Benchmark for C3H8CuN2O4 (P21/c)

### Volume
| source | value | notes |
|---|---|---|
| r²SCAN+rVV10 | 8.45 Å³/atom | calculated |
| expt. | 8.81 Å³/atom | 100 K, diffraction |